Computed values

We ran HSE on orthorhombic Ca2LaPt2PdGa3 (space group Amm2) and found that its theoretical VBM–CBM gap is 0.00 eV.

When monoclinic C2H12Ga2N2 (space group P2_1/c) is calculated with HSE06+D3(BJ), the theoretical VBM–CBM gap is 6.06 eV.

We ran vdW-DF-C09 on monoclinic C4H6N6O3 (space group C2/c) and found that its theoretical VBM–CBM gap is 2.20 eV.

When rhombohedral ordered Ba0.5Ca1.5Rh3Cu (space group R3m) (-2.4% uniaxial deformation along [0001]) is calculated with HSE, the theoretical VBM–CBM gap is 0.00 eV.

Experiment gives BaSnO3 (cubic perovskite, Pm-3m) a band gap of 2.95 eV (single crystal, optical transmission). When rhombohedral barium tin oxide (space group R-3) is calculated with HSE, the theoretical VBM–CBM gap is 4.47 eV.

When TiAl3-type VPt3 (biaxially strained by +1.5% in the (100) plane, cell otherwise fixed) is calculated with r²SCAN, the theoretical VBM–CBM gap is 0.00 eV.

We ran BLYP on Na6ZnSn2 (space group C2/m) and found that its theoretical VBM–CBM gap is 0.00 eV.

We ran r2SCAN+D4 on C7H7NO2S4 (space group P21/c) (at 3 GPa) (remark: doubtful: the k-points may have missed a band edge, or a crossing of bands) and found that its theoretical VBM–CBM gap is 1.39 eV.

We ran HSE on hexagonal Hf2CSb (space group P6_3/mmc) and found that its theoretical VBM–CBM gap is 0.00 eV.

When trigonal ordered Mg0.125Cd0.875S0.625Se0.375 (space group P3m1) is calculated with HSE, the theoretical VBM–CBM gap is 1.80 eV.

When CuGaSi2O6 (space group R3) is calculated with B3PW91, the theoretical VBM–CBM gap is 2.61 eV.

When Cu2GeSe3 (Cc) is measured, the band gap is 0.81 eV (300 K, optical absorption edge). When Cu2GeSe3 (space group Cc) is calculated with sX-LDA, the theoretical VBM–CBM gap is 0.57 eV.

When hexagonal ZrNi2Sb (space group P6_3/mmc) is calculated with PBEsol+SOC, the theoretical VBM–CBM gap is 0.00 eV.

We ran optB88-vdW on monoclinic RuPd2NiSi4 (space group Pm) and found that its theoretical VBM–CBM gap is 0.00 eV.

We ran LDA on CuLi8 (space group I4/mmm) and found that its theoretical VBM–CBM gap is 0.00 eV.

We ran PBEsol+DMFT on tetragonal Rh5Ni (space group P4/mmm) and found that its theoretical VBM–CBM gap is 0.00 eV.

We ran SCAN on Sr2PtCoSi2 (space group P-4m2) (-0.8% biaxial strain in the (001) plane) and found that its theoretical VBM–CBM gap is 0.00 eV.

We ran GGA-PBEsol on cubic MgZr3P (space group Pm-3m) and found that its theoretical VBM–CBM gap is 0.00 eV.

We ran HSE on ZnCd4Se2Te3 (space group Cm) and found that its theoretical VBM–CBM gap is 1.23 eV.

We ran r²SCAN on rhombohedral K5CuSb2 (space group R-3m) and found that its theoretical VBM–CBM gap is 1.28 eV.

When orthorhombic TiSe5 (space group Cmcm) (under biaxial strain of -1.2% in the (010) plane) is calculated with LDA, the theoretical VBM–CBM gap is 0.00 eV.

When orthorhombic POI3 (space group Pmn2_1) (+1.5% axial strain along [001] at fixed cross-section) is calculated with optPBE-vdW (remark: doubtful: the differences between the cells may be largely numerical noise or rounding), the theoretical VBM–CBM gap is 2.12 eV.

When BiGa2FeO6 (space group R3) is calculated with PBEsol+DMFT (remark: not the ground state), the theoretical VBM–CBM gap is 3.96 eV.

We ran SOGGA on tetragonal CaAuCd3 (space group I4mm) and found that its theoretical VBM–CBM gap is 0.00 eV.

When tetragonal FePdSb (space group P4/nmm) is calculated with r2SCAN+SOC, the theoretical VBM–CBM gap is 0.00 eV.

When orthorhombic AuAsS (space group Pca2_1) (under biaxial strain of +3% in the (001) plane) is calculated with MS-PBEl, the theoretical VBM–CBM gap is 0.69 eV.

When cubic LiMgAl4 (space group F-43m) is calculated with HSE12s, the theoretical VBM–CBM gap is 0.00 eV.

We ran HSE on monoclinic TiGeSi2O8 (space group Pm) and found that its theoretical VBM–CBM gap is 3.00 eV.

When SnO2 (Pbcn) is measured, the band gap is 3.74 eV (film, optical transmission). We ran rVV10 on α-PbO2-type SnO2 (space group Pbcn) (-1.2% uniaxial strain along [001]) and found that its theoretical VBM–CBM gap is 1.42 eV.

We ran HSEsol on trigonal Ga3B3As4Sb2 (space group P3m1) and found that its theoretical VBM–CBM gap is 0.56 eV.

We ran GLLB-SC on baddeleyite-type scandium oxyfluoride (biaxially strained by +2% in the (001) plane, cell otherwise fixed) and found that its theoretical VBM–CBM gap is 7.52 eV.

We ran HSE on monoclinic Cs2InSb (space group P2_1/m) and found that its theoretical VBM–CBM gap is 0.79 eV.